[HSE06@PBE] CdMg₃S₂Se₂ (Cmm2, No. 35): calculated smallest direct gap = 3.132 eV
[GW (G0W0@PBE)] zinc-blende SiGe (F-43m): calculated smallest direct gap = 1.903 eV
[GW (G0W0@PBE)] wurtzite GaN (P63mc): calculated smallest direct gap = 2.928 eV [observed: band gap 3.4 eV (wurtzite, optical)]
[HSE06@PBE] HgZnSSe (R3m, No. 160): calculated smallest direct gap = 1.049 eV
[HSE06@PBE] HgBrI (P4̄m2, No. 115), with the lattice vectors of HgClI: calculated smallest direct gap = 1.698 eV [observed: unstrained HgBrI (alloy, Cmc21): band gap 2.7 eV (approximate absorption edge from UV-vis diffuse reflectance)]
[DFT (PBEsol)] cubic BaTiO₃, -2.4% (001) biaxial strain, out-of-plane dimension fixed: calculated smallest direct gap = 1.878 eV [observed: unstrained BaTiO3 (Pm-3m): band gap 3.41 eV (thermal gap from high-temperature equilibrium conductivity (above 600 C), conductivity minimum vs PO2)]
[HSEsol] FePS3 (C2/m) (remark: not the ground state): calculated smallest direct gap = 2.783 eV, largest spin moment on one atom = 3.502 μB [observed: ordered moment 4.52 μB (monoclinic layered, single crystal, for Fe, 2 K, single-crystal neutron diffraction)]
[DFT (PBEsol)] SrZn₂N₂ (strontium zinc nitride) (P3̄m1, No. 164): calculated smallest direct gap = 0.613 eV [observed: band gap 1.6 eV (powder)]
[PBEsol0] ordered AlAs₀.₅Sb₀.₅ (P3m1, No. 156), uniaxial [11̄00] strain of -1%: calculated smallest direct gap = 1.737 eV
[HSE06@PBE] CdTeMoO₆ (P4̄2₁m, No. 113), under biaxial strain of -1.2% in the (001) plane: calculated smallest direct gap = 4.649 eV [observed: unstrained CdTeMoO6 (tetragonal, P-421m): band gap 3.59 eV]
[rSCAN] PbSn4Te5 (I4/mmm), +3% biaxial strain in the (100) plane, other dimensions held: calculated smallest direct gap = 0.409 eV
[HSE06 hybrid DFT] MgO (magnesium oxide), sheet: calculated smallest direct gap = 4.907 eV
[GW (G0W0@PBE)] ordered In₀.₅Al₀.₅Sb (P4̄m2, No. 115): calculated smallest direct gap = 1.097 eV
[DFT (PBE)] Cd2ZnTe3 (I-4m2): calculated smallest direct gap = 0.659 eV
[GW (G0W0@PBEsol)] InAlO₃ (indium aluminum oxide) (R3c, No. 161): calculated smallest direct gap = 3.848 eV
[GFN1-xTB (tight binding)] TiPt2S2Se4, sheet, +1% uniaxial strain along a shortest lattice vector: calculated smallest direct gap = 0.538 eV
[DFT-LDA] GeSb₂Te₄, sheet, +1% in-plane biaxial strain: calculated smallest direct gap = 0.454 eV
[AM05] cubic SrTiO₃ (Pm3̄m, No. 221), under biaxial strain of +1.5% in the (001) plane: calculated smallest direct gap = 2.160 eV [observed: unstrained SrTiO3 (perovskite, Pm-3m): smallest direct gap 3.75 eV (ellipsometry)]
[HSE06@PBE] Au₈O₃S (P4̄2m, No. 111), under biaxial strain of -0.8% in the (001) plane: calculated smallest direct gap = 1.420 eV
[PBE0@PBE] ordered HfSe₁.₅S₀.₅, sheet, -0.8% uniaxial strain along the shortest lattice vector: calculated smallest direct gap = 1.984 eV
[HSE06@PBE] LaSO (Cmce, No. 64), under biaxial strain of -2.25% in the (001) plane: calculated smallest direct gap = 3.185 eV
[PBE0@PBE] Na2Hf3Cl8 (R3m), +3% biaxial strain in the (11-20) plane: calculated smallest direct gap = 1.709 eV
[HSE06@PBE] SnO (tin oxide), sheet, +0.8% in-plane biaxial strain: calculated smallest direct gap = 3.735 eV
[revPBE] BiSbSe₃ (Cc, No. 9), +2% (100) biaxial strain, out-of-plane dimension fixed: calculated smallest direct gap = 1.065 eV
[HSE06 hybrid DFT] Mg₃Se₂Te (P3m1, No. 156), under biaxial strain of -1.5% in the (0001) plane: calculated smallest direct gap = 2.475 eV
[DFT (PBE)] Cd₄S₂SeTe (Pm, No. 6), 1 GPa: calculated smallest direct gap = 0.347 eV
[WC] InGaPAs (R3m), +1.5% biaxial strain in the (0001) plane, other dimensions held (remark: doubtful: the gap is so narrow that the bands may be crossed or inverted): calculated smallest direct gap = 0.023 eV
[HSEsol] ordered PbSe₀.₂Te₀.₈ (I4/mmm, No. 139): calculated smallest direct gap = 0.886 eV
[HSE06@PBE] BaPbHf₂O₆ (barium lead hafnium oxide) (P4/mmm, No. 123): calculated smallest direct gap = 4.967 eV
[rev-vdW-DF2] Sc2GeSb2Se7 (P-3m1), -0.75% biaxial strain in the (0001) plane: calculated smallest direct gap = 0.476 eV
[HSE06@PBE] ZnO (P42/mnm), at 3 GPa: calculated smallest direct gap = 2.645 eV [observed: ZnO (P63mc) at ambient pressure: band gap 3.37 eV (powder, 10 K, photoluminescence)]
[revPBE] YSc4GaN6 (C2): calculated smallest direct gap = 1.362 eV